Simulation summary

AlAs; DFT (PBEsol); calculated energy gap: 1.3 eV; vs measured: band gap 2.16 eV